Computed values

Calculations on Rb2NbVO2I8 (space group P-1) with SCAN+rVV10 (remark: doubtful: it includes the strain energy of another functional's geometry) yield an E_form of -1.4 eV/atom.
With HSE, we obtain for the (100) face of Hf2Te (space group C2/m) (d_slab = 15.1 Å) a DOS within ~0.2 eV of E_F of 0.432 states/eV per atom.
With GGA-PBEsol, we obtain for the (001) surface of Hf2Sn (space group I4/mmm) (9.6 Å film) a DOS within ~0.2 eV of E_F of 1.498 states/eV per atom.
With r2SCAN-L, we obtain for InGa3Se4 (space group P2/m) an effective mass of electrons of 0.15 m0.
With r²SCAN, we obtain for an O substitutional on S (O_{S}) in stannite-type Cu2HgGeS4 (1 out of 16) a lattice parameter a of 5.480 Å, a c-axis length of 10.36 Å, an average distance from the dopant site to its 4 nearest neighbors of 2.161 Å and a relative change in volume per atom of -2.386 %.
With HSE, we obtain for the neutral Li interstitial (Li_{i}) in InMnGaF6 (space group P312) (vs. pure elements, 27 atoms/cell) (remark: doubtful: it includes the strain energy of another functional's geometry) an E_f of -0.4 eV.
Calculations on the neutral O interstitial (O_{i}) in ScTeS (space group Cmcm) (36-atom supercell) with HSE yield a DOS within ~0.4 eV of E_F of 0.116 states/eV per atom.
Calculations on Ti4Fe2PdPtSb4 (space group I-4) with BEEF-vdW (remark: doubtful) yield a harmonic average of the effective mass of holes over crystal directions of 0.726 m0.
With r²SCAN, we obtain for WCuAl (space group P3_112) a lattice parameter a of 4.812 Å, a c-axis length of 6.376 Å, a mass per unit volume of 10.69 g/cm3, an avg. NN distance r_NN of 2.633 Å and a shortest interatomic distance of 2.619 Å.
With GGA-PBEsol, we obtain for a neutral Be-site vacancy (V_{Be}) (site 2 of 2) in hexagonal Laves phase Be2W (36-atom supercell) a DOS within ~0.4 eV of E_F of 0.279 states/eV per atom.
With r²SCAN, we obtain for the (100) face of Pt2AuGa2 (space group P4/mbm) (d_slab = 11.1 Å) a surface energy γ of 1.2 J/m^2.
With GGA-PBEsol, we obtain for a (100) surface slab of HfPt2Cu (approximately 8 Å in thickness, {110}-oriented in the parent tetragonal frame, silver in place of the outermost copper) a DOS within ~0.2 eV of E_F of 0.776 states/eV per atom.
Experiment gives bulk PuPd3 (Pm-3m) a band gap of 0 eV (a metal, no gap). Calculations on the (111) surface of L12 PuPd3 (space group Pm-3m) (7.0 Å film) with r²SCAN yield a calculated band-gap energy of 0.0 eV.
With r²SCAN, we obtain for the (11-20) face of CdZn3Te4 (space group R3m) (d_slab = 8.7 Å) an electron affinity (EA) of 3.3 eV.
Calculations on Cu substituting for Pd in CaPdRuGe2 (space group I-4m2) (1 in 5) with r2SCAN+rVV10+SOC yield a DOS within ~0.4 eV of E_F of 0.415 states/eV per atom.
Calculations on the (110) face of TiTaW2 (space group F-43m) (d_slab = 11.2 Å) with N12 yield a calculated band-gap energy of 0.0 eV.